Simulation summary

According to DFT-PBEsol, SrAl2SnO6 in I-42m has a calculated band gap of 0.89 eV.
At the AM05 level, tetragonal YNbSi4 in I4/mmm, No. 139 shows a density of states within about 0.2 eV of the Fermi level of 0.571 states/eV per atom.
At the SevenNet-l3i5 (machine-learned potential) level, Ta4Ru2C3N3 in P-62m (remark: without LO-TO splitting) shows a highest zone-center phonon of 715 cm⁻¹.
At the DFT-r2SCAN level, cubic KHgCl3 in Pm-3m, No. 221 (at 0.5 GPa) shows a volume of 29.0 Å³ per atom.
According to DFT-PBEsol, hexagonal TaTiC2 in P6_3mc, No. 186 (at 5 GPa) has a density of 8.699 g/cm³, a mean distance to the nearest neighbour of 2.070 Å and a mean distance from the Ti site to its 4 nearest neighbours of 2.095 Å.
At the RPBE level, CuAl in Pm-3m (on the lattice of CuIn) shows a calculated band gap of 0.00 eV. Experimentally, unstrained CuAl (body-centered orthorhombic) has a band gap of 0 eV (metallic, no gap).
According to DFT (LDA), hexagonal InGaO3 in P6_3/mmc, No. 194 (-4.5% biaxial strain in the (11-20) plane) has a hole mass (harmonic mean over directions) of 1.557 m_e and a mean in-plane stress, positive in tension of -11.78 GPa.
At the PBE+U level, tetragonal Co3TlO4 in I4/m, No. 87 shows a magnetic moment of 0.00 μB per atom.
At the DFT-PBEsol level, hexagonal chromium disilicide in P6_422, No. 181 (+2.4% uniaxial strain along [0001]) (remark: without LO-TO splitting) shows a highest zone-center phonon of 468 cm⁻¹. Experiment gives CrSi2 (P6222) a highest zone-centre phonon of 456 cm⁻¹ (the highest Raman-active mode, at 295 K, by Raman spectroscopy, on a single crystal).
At the DFT-PBE level, tetragonal ordered KTa0.5Nb0.5Se3 in P4/mmm, No. 123 shows a density of states within about 0.2 eV of the Fermi level of 0.420 states/eV per atom.
According to MACE-MPA-0 (machine-learned potential), ScB3O6 in C2 has a volume of 11.9 Å³ per atom.
At the DFT-PBEsol level, monoclinic TiTa2Nb3N6 in Cm, No. 8 (+4.5% shear strain between [001] and [010]) shows a density of states within about 0.4 eV of the Fermi level of 0.361 states/eV per atom, an energy relative to the unstrained cell of 11.34 meV/atom and a shear stress of 7.794 GPa.